NiRu2Sc3 (P4/mmm, No. 123) by SevenNet-l3i5 (machine-learned potential) -> volume 16.4 Å³/atom
K3NbSeTe3 (R3m, No. 160) by GGA-PBEsol -> volume 36.1 Å³/atom
GaKTe2 (I4/mcm, No. 140) by HSE -> volume 32.9 Å³/atom
tetragonal barium peroxide (I4/mmm, No. 139) by PET-MAD-S 1.6 (machine-learned potential) -> volume 16.5 Å³/atom; vs observed: volume = 16.33 Å³/atom (diffraction)
Br2GaI (P-1, No. 2), at 6 GPa by PET-MAD-S 1.6+D3(BJ) (machine-learned potential) -> volume 27.0 Å³/atom
rock-salt SrSe (Fm-3m), -2.4% biaxial strain in the (001) plane by mBEEF -> volume 30.2 Å³/atom; vs observed: unstrained SrSe (Fm-3m): volume = 30.23 Å³/atom (diffraction)
AuIn2Pd (P4/mmm, No. 123) by r²SCAN -> volume 18.7 Å³/atom
Al3Zn (Cmmm, No. 65) by PBEsol+D3(BJ) -> volume 15.1 Å³/atom